Calculated properties

compound; space group; system; observed; functional; remark; result
Co2Pt2Ni3(11-20) surface; R3m; 6.5 Å film; -; DFT-PBEsol; -; WF 4.81 eV
IrSiTe(100) surface; P2_1/c; 17.3 Å film; -; revTPSS; -; electron affinity 4.60 eV
GaAl3N2P2(010) surface; Cm; 8.6 Å film; -; PET-OMAD-S (machine-learned potential); -; surface energy per unit area 0.43 J/m²
B2PSb(11-20) surface; R3m; 6.9 Å film; -; DFT-r2SCAN; -; calculated minimum direct band gap 0.878 eV
Ta3Nb4Rh; P4/mmm; (110) surface, 6.9 Å film; -; HISS; doubtful: it includes the strain energy of another functional's geometry; surface energy per unit area 2.67 J/m²
TiVMoPt; F-43m; -; -; MS0; -; calculated band gap 0.00 eV
Nb3Te2; I4/mmm; neutral Nb antisite on the Te site (Nb_Te), 25-atom cell; -; rev-vdW-DF2; -; DOS within ~0.4 eV of E_F 0.673 states/eV per atom
Mn2Fe5Co(100) surface; I4mm; 7.9 Å film; -; DFT-r2SCAN; -; magnetic moment per atom 2.92 μB per atom
MgPb2S2Se(11-20) surface; P3m1; 10.1 Å film; -; DFT-r2SCAN; -; electron affinity 3.58 eV
Ta5Mo3; Pmm2; neutral Mo vacancy (V_Mo) (next to 4 Mo and 4 Ta), 32-atom cell; -; DFT-r2SCAN; -; "mean radial displacement of the defect's first coordination shell (positive outward) -0.055 angstrom; maximum host-atom displacement 0.091 angstrom"
Zn5Se2Te3; Imm2; -; -; DFT (LDA); -; m_h* (harmonic average over directions) 0.381 mₑ
PdPtCo2Ge2; P4mm; Ga-for-Ge substitution (Ga_Ge) (next to 4 Co, 1 Pd and 4 Pt), 1 in 8; -; DFT-PBEsol; -; "DOS within ~0.4 eV of E_F 0.962 states/eV per atom; spin polarization around the Fermi energy -45.17 %; net spin magnetization integrated over the cell 4.87 Bohr magnetons; largest on-site spin moment 0.811 Bohr magnetons"
La2Ir4RhGe3; P-4m2; neutral La vacancy (V_La), 30-atom cell; -; DFT-PBEsol; -; DOS within ~0.4 eV of E_F 0.599 states/eV per atom
Li2WF6; P-31m; neutral F vacancy (V_F), 27-atom cell; -; SCAN+rVV10; -; DOS within ~0.4 eV of E_F 0.805 states/eV per atom
VSn3S4Se4; P2/m; Sb-for-S substitution (Sb_S) (next to 3 Sn), 1 in 8; -; HSE06+D3(BJ); -; "net spin magnetization integrated over the cell 2.907 Bohr magnetons; largest on-site spin moment 1.776 Bohr magnetons"
LiCa3SbO6; R-3c; -; -; DD-RSH-CAM; -; "calculated largest gap near E_F 7.303 eV; calculated electronic gap between occupied and empty levels 7.303 eV"
CaAl2Si2; P6_3/mmc; Pb-for-Si substitution (Pb_Si), 1 in 12; -; DFT (LDA); -; DOS within ~0.4 eV of E_F 0.208 states/eV per atom
W2Co3Pt4; C2/m; -; -; DFT-PBEsol; -; "DOS within ~0.2 eV of E_F 0.871 states/eV per atom; spin polarization around the Fermi energy -47.53 %; G_VRH 136.1 GPa; isotropic Young's modulus in the Voigt–Reuss–Hill (VRH) scheme 353.0 GPa; largest on-site spin moment 1.183 Bohr magnetons; Poisson's ratio (Voigt–Reuss–Hill average) 0.297"
InGaN2(010) surface; Pmc2_1; 11.6 Å film; -; DFT-PBEsol; -; surface energy per unit area 1.50 J/m²
GeI2; P6_3mc; isolated sheet, 4 layers; bulk GeI2 (P-3m1): band gap 2.59 eV (optical measurement); DFT-HSE06; -; calculated band gap 2.63 eV
Ag2Au2As3PO8; Pm; -; -; rev-vdW-DF2; -; cell volume per atom 15.3 Å3/atom
Hf3PdNi2Al3(10-10) surface; P-62m; 18.0 Å film; -; DFT-PBEsol; -; DOS within ~0.2 eV of E_F 0.535 states/eV per atom
MnHg7S8; P-4m2; far pair; -; DFT-r2SCAN; -; "net spin magnetization integrated over the cell 9.93 Bohr magnetons; largest on-site spin moment 4.330 Bohr magnetons; pair binding energy (negative = bound) 0.003 eV"
spodumene (LiAlSi2O6); -; (001) slab, 7.4 Å film; -; DFT-PBEsol; -; surface energy per unit area 1.51 J/m²
ε-TaN; P-62m; Ag-for-Ta substitution (Ag_Ta) (3-fold site), 16.7% Ag; -; SCAN; -; DOS within ~0.4 eV of E_F 0.307 states/eV per atom
BaAg2Ge2; -; (100) thin film, about 9 Å thick; -; optPBE-vdW; doubtful; DOS within ~0.2 eV of E_F 0.438 states/eV per atom
Ta4Pt; I4/m; neutral Pt vacancy (V_Pt), 25-atom cell, Ta-rich; -; DFT-r2SCAN; -; energy of formation 2.53 eV
Rb6Na2Au4BiSb3; Cm; -; -; DFT-PBEsol; -; effective mass of electrons 0.31 mₑ
InAl3As2Sb2; P3m1; -; -; DFT-HSE06; -; E_f -0.34 eV atom⁻¹
NaNbO3; R3c; Pb substituting for Na, 1 in 8; -; SevenNet-0 (machine-learned potential); -; substitution energy 1.78 eV
Ni6Au2Sn9Pb3; Pm; -; -; DFT-r2SCAN; -; cell volume per atom 20.5 Å3/atom
Ba4CaAl5Sn; P-6m2; neutral interstitial Ba (Ba_i), 33-atom cell, from the pure elements; -; MACE-MPA-0 (machine-learned potential); -; energy of formation 2.19 eV